crystal, space group, system, theory, remark, result, experiment
GaB3N2P2, P3m1, -, r2SCAN+rVV10, -, calculated band gap 0.85 eV, -
Au3InNi3Sn, Pmm2, -, GGA-PBEsol, -, calculated band gap 0.00 eV, -
4H-BaMnO3, P63/mmc, "(11-20)-plane biaxial strain: +3%, cell clamped out of plane", PET-OMat-S (machine-learned potential), not the ground state, E_strained − E_unstrained 18.91 meV/atom; average in-plane stress (tensile positive) 6.992 GPa, -
PbZnSeTe, R3m, -, DFT-LDA, -, elastic tensor component C33 38.50 GPa; elastic tensor component C44 7.75 GPa, -
Br2MnO2Ti, Pmm2, "(001)-plane biaxial strain: +2%, cell clamped out of plane", rev-vdW-DF2, -, total magnetic moment per atom 0.83 μB/atom, -
AgBiS2, Amm2, -, GGA-PBEsol, -, V/N 21.9 Å³ per atom, AgBiS2 (P-3m1): volume = 22.79 Å³/atom (diffraction)
Na2BiVO6, R3, -, GGA-PBEsol, -, V/N 11.8 Å³ per atom, -
Ge2HfO6Sn, P4/mmm, -, GGA-PBE, -, m_e* 0.30 m0, -